Computed values

| Compound | Symmetry | Case | Theory | Remark | V/N [Å³/atom] | measured |
|---|---|---|---|---|---|---|
| ZnPtBi2O8 | P2/m | - | DFT-PBEsol | - | 12.3 | - |
| ordered Mg0.5Cd0.5Se | P-6m2, #187 | - | DFT-PBEsol | - | 25.8 | - |
| MgAuSb | F-43m, #216 | (001) biaxial strain, ε = +1% | TM | - | 22.3 | - |
| YCu2Bi2Te2O4 | I4/mmm, #139 | - | rev-vdW-DF2 | - | 18.3 | - |
| Sc3ZrIr2Rh2 | P4mm, #99 | - | DFT-PBEsol | - | 16.5 | - |
| VNi2Si3 | Fmmm, #69 | - | DFT-r2SCAN | - | 13.3 | - |
| zirconium silicon selenide (ZrSiSe) | P4/nmm, #129 | - | PET-OMAD-S (machine-learned potential) | - | 18.0 | volume = 18.30 Å³/atom (diffraction) |
| bcc elemental rhodium | - | - | DFT-r2SCAN | - | 14.3 | Rh (Fm-3m): volume = 13.75 Å³/atom (diffraction) |
| B4NP2As | Pmm2, #25 | pressure: 1 GPa | GFN1-xTB (tight binding) | doubtful: it relaxed to a cell whose proportions differ from the given one's by over 8% | 13.7 | - |
| MoW6Al | R-3m, #166 | - | r2SCAN+SOC | - | 15.7 | - |
| Hg7Cu | I4/mmm, #139 | - | vdW-DF3-opt2 | - | 22.6 | - |
| YNiAl4Ga2 | R-3m, #166 | - | DFT-PBEsol | - | 18.3 | - |
| Ag7Pt | C2/m, #12 | - | r2SCAN+rVV10 | - | 16.6 | - |
| rutile TaO2 | P42/mnm | - | SevenNet-l3i5 (machine-learned potential) | - | 12.0 | TaO2 (I41/a): volume = 11.31 Å³/atom (diffraction) |
| platinum (Pt) | R-3m, #166 | - | TM | - | 15.1 | Pt (Fm-3m): volume = 15.09 Å³/atom (diffraction) |
| Co7RhNi2 | P3m1, #156 | - | SevenNet-l3i5 (machine-learned potential) | - | 11.3 | - |
| Ag2InSbSe4 | I-4m2 | -1% biaxial strain in the (001) plane | DFT-r2SCAN | - | 22.8 | - |
| CoFe7B4 | Amm2, #38 | pressure: 12 GPa | SevenNet-0 (machine-learned potential) | - | 8.5 | - |
| CBrN | Pmmn | - | r2SCAN+D3(BJ) | - | 21.8 | - |
| La2W | I4/mmm, #139 | - | DFT-r2SCAN | - | 29.8 | - |
| dimanganese nitride (Mn2N) | P-31m, #162 | - | OFR2 | - | 9.6 | - |
| La4RhAg3 | Pmm2 | - | DFT-PBEsol | - | 26.3 | - |
| NaHgF3 | R3c, #161 | - | DFT-HSE06 | - | 15.2 | - |
| La2Pt5Si2 | P4/mmm, #123 | - | DFT-r2SCAN | - | 18.7 | - |